First-principles data

Calculations on NbAs2 in C2/m, no. 12 with r2SCAN yield a volume of 18.2 Å³/atom. As measured, it has a volume of 18.01 Å³/atom (295 K, diffraction).
Calculations on the (11-20) face of TlScS2 in P63/mmc, no. 194 (against: TiO2) with HSE06, with the vacuum from r²SCAN+rVV10 yield an ionisation energy by HSE06 of 4.38 eV and an electron affinity by HSE06 of 2.93 eV.
With a hybrid's calculation of manganese's light (HSE06 ΔSCF on r²SCAN+U's structure, scaled to measurement), we obtain for ordered InGa0.5Al0.5O3 in Pm, no. 6 an energy of Mn⁴⁺'s ²E line of 1.97 eV.
Calculations on PbMgF6 in R-3, no. 148 with r2SCAN yield a volume of 13.7 Å³/atom. As measured, PbMgF6 (R-3) has a volume of 13.88 Å³/atom (diffraction).
With PBE, we obtain for the (100) face of AcPt in Fm-3m, no. 225 a work function of 3.08 eV.
With the study of doping limits (r²SCAN+rVV10, against HSE06's band edges), we obtain for Ca11Te9Cl4 in R-3m, no. 166 a n-type doping limit below the conduction-band bottom of -0.86 eV.
Calculations on the (0001) face of CuS in R-3m, no. 166 (a different cut) with r2SCAN yield a surface energy of 0.46 J/m2.
Calculations on the (110) face of BaTh3Au2 in P4/mmm, no. 123 with r2SCAN yield a surface energy of 0.92 J/m2.
Calculations on MoBS3 in P-3m1, no. 164 with HSE06 yield a theoretical band gap of 1.81 eV.
Calculations on CsKZrO3 in C2/m, no. 12 with r²SCAN+rVV10 yield an energy of formation of -2.66 eV/atom.
With r²SCAN+rVV10, we obtain for LaTaO2F4 in C2/m, no. 12 a net moment of 0.00 μB/atom.
Calculations on HfO2: the (−111) surface of monoclinic HfO2 with 3 O and 2 H added, structure c7dbaf with PBEsol yield an energy from the start of 0.51 eV.
Calculations on Sc2CI2 in R-3m with r²SCAN+rVV10 yield a theoretical band gap of 0.30 eV.
Calculations on Si knocked out of Si at −1% strain with PBEsol with the dimer method yield a barrier against return of 0.845 eV.
Calculations on Sn3O4 in P21/c, no. 14 with HSE06 yield a theoretical band gap of 2.49 eV. When Sn3O4 (P21/c) is measured, the band gap is 2.46 eV (powder, nanostructure, UV-vis diffuse reflectance).
With r²SCAN+rVV10, we obtain for antiperovskite Sr3BiN an energy of formation of -1.11 eV/atom.